First-principles data

HSE06 gives Cs2MgH4 (space group I4/mmm, no. 139) (+1.2% (100) biaxial strain) a calculated minimum direct band gap of 4.206 eV. r2SCAN+rVV10 gives PbSc2GeO6 (space group R3, no. 146) a calculated minimum direct band gap of 2.796 eV. HSE06 predicts that MgGa2SiO6 (space group I4/m, no. 87) has a calculated minimum direct band gap of 1.978 eV. DD-r2SCANH gives ordered Ga0.8Al0.2N (space group I-4m2, no. 119) a calculated minimum direct band gap of 3.998 eV. When Ga0.8Al0.2N (alloy, P63mc) is measured, the optical gap is 3.88 eV (film, 298 K, n-type, on sapphire, transmission cut-off near 320 nm, optical transmission). TASK predicts that GeO2 (space group Ima2) (+1% uniaxial strain along [100]) has a calculated minimum direct band gap of 5.776 eV. Experimentally, unstrained GeO2 (rutile, P42/mnm) has a band gap of 4.68 eV (10 K, optical absorption). TASK gives LiGaTe2 (space group P3m1, no. 156) (lattice parameters set to LiAlTe2 values) a calculated minimum direct band gap of 1.101 eV. In the lab, unstrained LiGaTe2 (chalcopyrite, I-42d) shows a band gap of 2.31 eV. GW (G0W0@r2SCAN) gives cotunnite HfO2 (+2.4% (001) biaxial strain) a calculated minimum direct band gap of 4.954 eV. Experiment gives unstrained HfO2 (phase not stated) a smallest direct gap of 5.9 eV. r2SCANh gives YGa4AlN6 (space group P3m1, no. 156) a calculated minimum direct band gap of 2.994 eV. LDA gives KLuPo2 (space group P63/mmc, no. 194) a calculated minimum direct band gap of 1.164 eV. HSEsol gives CaZn3SeTe3 (space group R3m, no. 160) (+1.6% (0001) biaxial strain) a calculated minimum direct band gap of 2.030 eV. WC gives K2HfWO6 (space group Fm-3m, no. 225) a calculated minimum direct band gap of 2.021 eV. PBEsol predicts that NaGeAs (space group P63mc, no. 186) has a calculated minimum direct band gap of 0.621 eV.